{"compound": "NaLiZrMoO6", "space_group": "R3", "method": "MACE-MPA-0 (machine-learned potential)", "isotropic shear modulus μ (Hill approximation) [GPa]": 50.31, "polycrystalline Young's modulus (Hill) [GPa]": 128.2, "elastic stiffness coefficient c11 [GPa]": 165.7, "elastic stiffness coefficient c12 [GPa]": 56.51, "elastic stiffness coefficient c13 [GPa]": 58.40, "elastic stiffness coefficient c33 [GPa]": 174.1}
{"compound": "Th2S3-type O₃Ti₂", "space_group": "Pnma", "method": "PBE", "cell volume per atom [Å³/atom]": 9.2, "lab value": "O3Ti2 (R-3c): volume 10.44 Å³/atom (diffraction)"}
{"compound": "O₂Sn (0001)", "space_group": "P3₂21", "system": "t_film = 8.3 Å", "method": "MS2", "calculated smallest direct gap [eV]": 2.180, "lab value": "bulk O2Sn (rutile, P42/mnm): band gap 3.5 eV"}
{"compound": "W2S3Se", "space_group": "P3m1", "system": "P substituting for S (site 1 of 3), 16.7% P", "method": "PBE+D3(BJ)", "lattice parameter along the a axis [Å]": 3.183, "lattice constant c [Å]": 12.20, "avg. dopant–NN distance (3 neighbors) [Å]": 2.423, "relative change in volume per atom [%]": -0.638}
{"compound": "Cd₂MgSeTe₂ (11-20)", "space_group": "P3m1", "system": "t_film = 9.1 Å", "method": "PBE", "ionization potential [eV]": 5.61}
{"compound": "TaNbAs4", "space_group": "Cm", "system": "(010) surface, 5.1 Å film", "method": "r2SCAN", "surface energy [J m-2]": 1.74}
{"compound": "In3PAs2", "space_group": "P3m1", "system": "Si substituting for P, 1 in 4", "method": "PBE+D3(BJ)", "calculated highest occupied to lowest unoccupied eigenvalue gap [eV]": 0.000}
{"compound": "Cl₆Cs₂Ti", "space_group": "Fm-3m", "system": "S_Cl, 1 out of 24", "method": "LDA", "net spin magnetization integrated over the cell [Bohr magnetons]": 1, "maximum atom-resolved spin moment [Bohr magnetons]": 0.771}
{"compound": "Sn3SSe5", "space_group": "Cm", "system": "sheet, 4 layers", "method": "LDA", "remark": "doubtful", "effective mass of electrons [mₑ]": 0.36}
{"compound": "ordered MgZnSn₀.₅Si₀.₅O₄", "space_group": "Imm2", "method": "r2SCAN", "highest zone-center phonon frequency of the computed cell [1/cm]": 790.5, "energy relative to the composition-weighted average of Mg₄SnSiO₈ and Zn₄SnSiO₈ in their F-43m forms [meV/atom]": -3.257}
{"compound": "PdSi", "space_group": "P2₁3", "system": "Sn_Si, 1 out of 16", "method": "r2SCAN", "lattice parameter along the a axis [Å]": 4.881, "avg. dopant–NN distance (13 neighbors) [Å]": 2.905, "relative change in volume per atom [%]": 2.265}
{"compound": "Fe2P-type BaCl₂", "method": "PBE0@PBE", "calculated smallest direct gap [eV]": 6.614}
{"compound": "Rb2CaCdCl6", "space_group": "P4/mmm", "method": "SevenNet-l3i5+D3(BJ) (machine-learned potential)", "cell volume per atom [Å³/atom]": 29.6}
{"compound": "CuO (1 0 1)", "space_group": "P4₂/mmc", "system": "t_film = 5.0 Å", "method": "PBEsol", "surface energy [J m-2]": 0.63}
{"compound": "ordered Mg₀.₃₇₅Cd₀.₁₂₅Zn₀.₅S", "space_group": "Pm", "method": "PBE", "lattice parameter along the a axis [Å]": 6.852, "lattice parameter b [Å]": 3.957, "lattice constant c [Å]": 12.96, "β angle of the conventional unit cell [deg]": 90.22}
{"compound": "As₂S₆SnTl₂", "space_group": "P-3", "system": "neutral S_Tl, 33-atom supercell, referenced to the pure elements", "method": "MACE-MPA-0 (machine-learned potential)", "formation enthalpy [eV]": 1.67}
{"compound": "Mg2AgSn2", "space_group": "I41/amd", "system": "(001) surface, 5.2 Å film", "method": "PBEsol", "electronic density of states near the Fermi level (within about 0.2 eV) [states/eV per atom]": 0.584}
{"compound": "MoSSe", "space_group": "P-3m1", "system": "neutral S_Mo (next to 6 Se), 36-atom supercell, referenced to the pure elements", "method": "PET-OMat-S+D3(BJ) (machine-learned potential)", "formation enthalpy [eV]": 5.13}
{"compound": "LiNbO3-type MnO₃Ti", "method": "RPBE", "maximum atom-resolved spin moment [Bohr magnetons]": 4.377, "lab value": "ordered moment 3.9 μB (for Mn, 2 K, neutron diffraction)"}
{"compound": "α-Ti", "space_group": "P63/mmc", "system": "(10-10) surface, 5.1 Å film", "method": "PBE", "mean nearest-neighbour distance [Å]": 2.739, "vertical distance between the film's topmost and bottommost nuclei [Å]": 3.118, "minimum nearest-neighbour distance [Å]": 2.739}
{"compound": "ordered Zr₀.₄Ti₀.₆N", "space_group": "R-3m", "system": "neutral Zr_Ti (site 1 of 2), supercell size: 40 atoms", "method": "PBE", "electronic density of states near the Fermi level (within about 0.4 eV) [states/eV per atom]": 0.383}
{"compound": "ordered Ga₀.₅Al₀.₅P₀.₇₅As₀.₂₅ (0 1 0)", "space_group": "Cm", "system": "t_film = 3.9 Å", "method": "r2SCAN", "ionization potential [eV]": 5.97}
{"compound": "Hf₃N₆Ti₂Zr", "space_group": "P-1", "method": "LDA", "electronic density of states near the Fermi level (within about 0.4 eV) [states/eV per atom]": 0.369}
{"compound": "AsKMg (11-20)", "space_group": "P6₃mc", "system": "t_film = 8.9 Å", "method": "PBEsol", "calculated energy band gap [eV]": 0.65}